Computed values

ordered Sc₀.₈₇₅In₀.₁₂₅N (P2/m), uniaxially strained by -2.4% along [001]
functional: DFT (PBE)
unit-cell parameter a: 5.591 Å
b-axis lattice constant: 3.229 Å
unit cell dimension c: 10.38 Å
D_calc: 4.865 g/cm3
mean NN distance: 2.238 Å
distance from nitrogen to the closest atom in its first coordination shell: 2.212 Å

Gd2In (P63/mmc)
functional: DFT (PBEsol)
unit-cell parameter a: 5.357 Å
unit cell dimension c: 6.661 Å
D_calc: 8.613 g/cm3
mean NN distance: 3.172 Å
observed: a = 5.413, c = 6.756 Å (powder)

PbTiS₃ (Pm3̄m), at 3 GPa
functional: r2SCAN meta-GGA
unit-cell parameter a: 4.707 Å
D_calc: 5.592 g/cm3
mean NN distance: 2.549 Å
distance from lead to the closest atom in its first coordination shell: 3.328 Å
longest Pb–X distance (X = first-shell neighbor): 3.328 Å
dilatation ΔV/V: -3.268 %
observed: PbTiS3 (tetragonal) at ambient pressure: density 5.6 g/cm³ (experimental density)

4H-Ge, +1.2% (0001) biaxial strain
functional: DFT (PBE)
unit-cell parameter a: 4.122 Å
unit cell dimension c: 13.28 Å
D_calc: 4.936 g/cm3
mean NN distance: 2.504 Å
distance from germanium to the closest atom in its first coordination shell: 2.493 Å
longest Ge–X distance (X = first-shell neighbor): 2.519 Å
observed: unstrained Ge (4-layer polytype, P63/mmc): a = 3.99, c = 13.107 Å (powder X-ray diffraction refinement); unstrained Ge (diamond, Fd-3m): density 5.36 g/cm³ (293 K)

α-Al₂O₃ (R3̄c)
functional: DFT (PBE)
unit-cell parameter a: 4.815 Å
unit cell dimension c: 13.14 Å
D_calc: 3.851 g/cm3
mean NN distance: 1.876 Å
observed: a = 4.75, c = 12.97 Å (corundum, hexagonal axes), density 4 g/cm³ (hexagonal)

ordered GeS₀.₂₅Se₀.₇₅ (Pm), uniaxially strained by +0.5% along [010]
functional: rev-vdW-DF2
unit-cell parameter a: 4.349 Å
b-axis lattice constant: 3.863 Å
unit cell dimension c: 10.94 Å
D_calc: 5.056 g/cm3
mean NN distance: 2.540 Å
distance from sulfur to the closest atom in its first coordination shell: 2.431 Å

AgCu5Sn2 (Pm), +1.5% uniaxial strain along [100]
functional: DFT-LDA
unit-cell parameter a: 4.901 Å
b-axis lattice constant: 4.258 Å
unit cell dimension c: 5.449 Å
D_calc: 9.684 g/cm3
mean NN distance: 2.594 Å
distance from silver to the closest atom in its first coordination shell: 2.624 Å

V₂Mo₃Ge₂Si (Ibam)
functional: DFT (PBE)
unit-cell parameter a: 9.635 Å
b-axis lattice constant: 9.741 Å
unit cell dimension c: 4.938 Å

Sc3Al2InN6 (C2/m), +3% biaxial strain in the (001) plane
functional: DFT (PBEsol)
unit-cell parameter a: 10.11 Å
b-axis lattice constant: 4.514 Å
unit cell dimension c: 6.169 Å
D_calc: 4.870 g/cm3
mean NN distance: 2.105 Å
distance from nitrogen to the closest atom in its first coordination shell: 2.015 Å

ZnGe₂HfO₅ (P3m1)
functional: rev-vdW-DF2
unit-cell parameter a: 3.210 Å
unit cell dimension c: 15.19 Å
D_calc: 5.748 g/cm3
mean NN distance: 2.025 Å

PbSi₅C₆ (Cm)
functional: DFT (PBEsol)
unit-cell parameter a: 16.60 Å
b-axis lattice constant: 3.179 Å
unit cell dimension c: 5.523 Å
D_calc: 5.071 g/cm3
mean NN distance: 1.902 Å
interaxial angle β in the conventional cell: 109.4 deg

Ag₂FBr (Amm2)
functional: DFT (PBEsol)
remark: doubtful: the cell's symmetry or starting geometry may have kept it from a lower structure
unit-cell parameter a: 3.737 Å
b-axis lattice constant: 3.515 Å
unit cell dimension c: 11.50 Å
D_calc: 6.917 g/cm3
mean NN distance: 2.587 Å
distance from fluorine to the closest atom in its first coordination shell: 2.563 Å